First-principles data

Formula & Symmetry & Case & Theory & Result & expt. \\
\hline
orthorhombic PbBr$_2$ & - & - & DFT-HSE06 & calculated least direct gap 4.17 eV; calculated band gap with spin-orbit coupling 3.41 eV & optical gap = 3.97 eV (8 K, polarized reflectance), optical gap = 3.93 eV (8 K, two-photon excitation spectroscopy) \\
Ce3GeO8 & I-42m & - & DFT-r2SCAN & bulk modulus 166 GPa & - \\
Bi$_2$Se$_3$O$_{10}$ & C2/c & (31$\bar{1}$) slab & DFT-r2SCAN & surface energy 0.3 J/m² & - \\
tetragonal spinel Mn$_3$O$_4$ & - & - & DFT-r2SCAN & largest atomic moment 3.91 μB; magnetisation 0.00 T; lead of parallel spins over the best other order -84 meV per magnetic atom & ordered moment = 3.64 μB (hausmannite, for Mn, 4.7 K, octahedral B site), saturation magnetisation = 0.274 T (body-centred tetragonal, 0 K) \\
Ta8Ru & I4/mmm & - & DFT-r2SCAN & volume 17 Å³ per atom & - \\
L12 Al$_3$V & Pm$\bar{3}$m & - & DFT-r2SCAN & density 3.64 g/cm³; energy above competing phases 125 meV/atom; cohesive energy 4.07 eV/atom; states at Fermi level 0.50 per eV per atom & Al3V (I4/mmm): density = 3.685 g/cm³ (X-ray) \\
RuAl$_7$Y$_{24}$O$_{48}$ & Cm & - & DFT-r2SCAN & volume 13 Å³ per atom & - \\
Ti$_3$AlN$_2$ MAX phase & - & spin-paired calculation & DFT-r2SCAN & volume 12 Å³ per atom & - \\